r2SCAN+U gives CrSc₂SbO₈ in No. 65 a volume of 11.2 Å³/atom.
r2SCAN shifted to the HSE06 gap gives BaAgSe₂O₆ in No. 15 a computed onset above band gap of 0.05 eV, an onset of direct absorption at 10 per μm of 2.28 eV, a direct absorption at 589 nm of 0.00 per μm and an efficiency of an ideal solar cell 0.5 μm thick by direct absorption of 7.8 %.
r2SCAN meta-GGA gives Pd₃NiTiZrHfAs₄ in No. 6 a states at the Fermi level per eV per atom of its element (Hf 5d) of 0.11, a states at the Fermi level per eV per atom of its element (Zr 4d) of 0.13, a states at the Fermi level per eV per atom of its element (Ti 3d) of 0.30, a states at the Fermi level per eV per atom of its element (Ni 3d) of 0.14, a states at the Fermi level per eV per atom of its element (Pd 4d) of 0.056 and a states at the Fermi level per eV per atom of its element (As 4s) of 0.003.
r2SCAN meta-GGA predicts that Mg2PdBi in P4/mmm has a states at Fermi level with spin-orbit coupling of 0.38 per eV per atom.
r2SCAN meta-GGA predicts that In₂AuPd₂Mg₅ in No. 127 has an energy of formation of -0.42 eV/atom.
r2SCAN meta-GGA predicts that InPt₅Sb in No. 123 (remark: metallic, and in good metals electrons carry most of the heat) has a bulk over shear modulus of 3.07, a longitudinal sound speed of 4.13 km/s, a transverse sound speed of 1.97 km/s, a mean sound speed of 2.21 km/s, a Debye temperature of 254 K and a minimum lattice thermal conductivity of 0.67 W/(m K).
r2SCAN meta-GGA predicts that ilmenite-type SnZnO₃ has a r2SCAN gap without the coupling of 2.20 eV. Measurements on it find an optical gap of 3.7 eV (at an unstated temperature, by optical absorption).
r2SCAN meta-GGA predicts that BaSrAg3 in Cmcm has a bulk modulus of 33 GPa.